{"compound": "ordered Hf0.5Ti0.5Si0.5Ge0.5O4", "space_group": "Imm2, orthorhombic", "method": "BEEF-vdW", "cell volume per atom [Å3/atom]": 10.4}
{"compound": "AgGaTe2 (silver gallium telluride)", "space_group": "R3m, rhombohedral", "method": "DFT-r2SCAN", "cell volume per atom [Å3/atom]": 31.3, "measured": "AgGaTe2 (I-42d): volume = 29.51 Å³/atom (diffraction)"}
{"compound": "Al2Ir2NiZnZr3", "space_group": "Amm2, orthorhombic", "method": "MACE-MPA-0 (machine-learned potential)", "cell volume per atom [Å3/atom]": 16.8}
{"compound": "Mg3Sn3Ta2Zn3Zr", "space_group": "P-1, triclinic", "method": "DFT-HSE06", "cell volume per atom [Å3/atom]": 18.6}
{"compound": "dreyerite (bismuth vanadate)", "method": "DFT-PBEsol", "cell volume per atom [Å3/atom]": 14.3, "measured": "volume = 14.63 Å³/atom (diffraction)"}
{"compound": "ordered Hf2.5Ti0.5Ni2Zn", "space_group": "I4/mmm, tetragonal", "method": "PET-OMat-S (machine-learned potential)", "cell volume per atom [Å3/atom]": 16.2}
{"compound": "InGaAlAs3", "space_group": "P3m1", "method": "PET-MAD-S 1.6 (machine-learned potential)", "cell volume per atom [Å3/atom]": 24.7}
{"compound": "Co2Si2Yb", "space_group": "Fmmm, orthorhombic", "method": "DFT-r2SCAN", "cell volume per atom [Å3/atom]": 14.4}
{"compound": "VTe2", "space_group": "R3m", "method": "rev-vdW-DF2", "cell volume per atom [Å3/atom]": 24.9, "measured": "VTe2 (C2/m): volume = 24.47 Å³/atom (diffraction)"}
{"compound": "GeNiTa", "space_group": "Pnma, orthorhombic", "method": "DFT-PBEsol", "cell volume per atom [Å3/atom]": 13.8}
{"compound": "NiPt3Si6V2", "space_group": "Fmm2, orthorhombic", "method": "DFT-r2SCAN", "cell volume per atom [Å3/atom]": 15.3}
{"compound": "ordered LiIn0.5Ga0.5S2", "space_group": "I-4, tetragonal", "method": "DFT-PBEsol", "cell volume per atom [Å3/atom]": 21.0}
{"compound": "Ga2Sn2Bi", "space_group": "P4/mbm", "method": "PET-OMat-S (machine-learned potential)", "cell volume per atom [Å3/atom]": 26.0}
{"compound": "Ga2Ni4ScZr", "space_group": "Amm2, orthorhombic", "method": "DFT-r2SCAN", "cell volume per atom [Å3/atom]": 14.3}
{"compound": "CoCuNi4", "space_group": "P4/mmm, tetragonal", "method": "SevenNet-l3i5 (machine-learned potential)", "cell volume per atom [Å3/atom]": 10.8}
{"compound": "AgCu2", "space_group": "P3112, trigonal", "method": "DFT-PBEsol", "cell volume per atom [Å3/atom]": 13.2}
{"compound": "Ni3AgSn2Sb", "space_group": "Cm", "method": "MACE-MPA-0 (machine-learned potential)", "cell volume per atom [Å3/atom]": 17.8}
{"compound": "AuBi2Sm", "space_group": "P4/nmm, tetragonal", "method": "DFT-PBEsol", "cell volume per atom [Å3/atom]": 26.1}
{"compound": "CrIr8", "space_group": "I4/mmm, tetragonal", "method": "SevenNet-0 (machine-learned potential)", "cell volume per atom [Å3/atom]": 14.3}
{"compound": "AgCuP2Se2", "space_group": "Pmc21, orthorhombic", "method": "DFT-PBEsol", "cell volume per atom [Å3/atom]": 20.5}
{"compound": "PdNb2Te6", "space_group": "C2/m", "method": "rVV10", "cell volume per atom [Å3/atom]": 28.2}
{"compound": "Ni8PdAuSn2", "space_group": "P-1", "method": "DFT-r2SCAN", "cell volume per atom [Å3/atom]": 12.9}
{"compound": "BaGa5", "space_group": "P6/mmm", "method": "DFT-PBEsol", "cell volume per atom [Å3/atom]": 21.7}
{"compound": "Br2Li4NNa", "space_group": "R-3m, rhombohedral", "method": "DFT-r2SCAN", "cell volume per atom [Å3/atom]": 16.5}
{"compound": "BaCoLa2O12SrTe2", "space_group": "R3, rhombohedral", "method": "DFT-HSE06", "cell volume per atom [Å3/atom]": 13.5}
{"compound": "Cu2NiV", "space_group": "I-4m2, tetragonal", "method": "DFT-PBEsol", "remark": "doubtful: it relaxed to a cell whose proportions differ from the given one's by over 8%", "cell volume per atom [Å3/atom]": 11.5}
{"compound": "Ti3Pt2NiSi3", "space_group": "Imm2", "method": "DFT-r2SCAN", "cell volume per atom [Å3/atom]": 16.0}
{"compound": "orthorhombic calcium metagermanate perovskite", "method": "MACE-MPA-0 (machine-learned potential)", "cell volume per atom [Å3/atom]": 10.8, "measured": "volume = 10.32 Å³/atom (diffraction)"}
{"compound": "RuSnPb", "space_group": "Ima2", "method": "DFT-PBEsol", "cell volume per atom [Å3/atom]": 20.3}
{"compound": "AsBa4Se2", "space_group": "Cmcm, orthorhombic", "method": "DFT-PBEsol", "cell volume per atom [Å3/atom]": 37.3}
{"compound": "AgAu2CdMg2Y3", "space_group": "Amm2, orthorhombic", "method": "MACE-MPA-0 (machine-learned potential)", "cell volume per atom [Å3/atom]": 23.3}
{"compound": "C3CrMoNW2", "space_group": "P1, triclinic", "method": "DFT-PBEsol", "cell volume per atom [Å3/atom]": 9.7}